How well do first-principles methods describe CoMoTeO6 (P21212)?

Static dielectric constant
- calculated, r2SCAN+U+rVV10 and HSE06: 14.5
- experiment: 10.07 (polycrystal, kHz capacitance)

Volume
- calculated, r2SCAN+U+rVV10: 12.84 Å³/atom
- calculated, r2SCAN+rVV10: 12.76 Å³/atom
- calculated, PBE: 14.03 Å³/atom
- experiment: 13.04 Å³/atom (298 K, diffraction)
- experiment: 13.10 Å³/atom (diffraction)

Néel temperature
- calculated, r2SCAN+U+rVV10: 18 K
- experiment: 25 K (from the magnetic susceptibility, on a single crystal)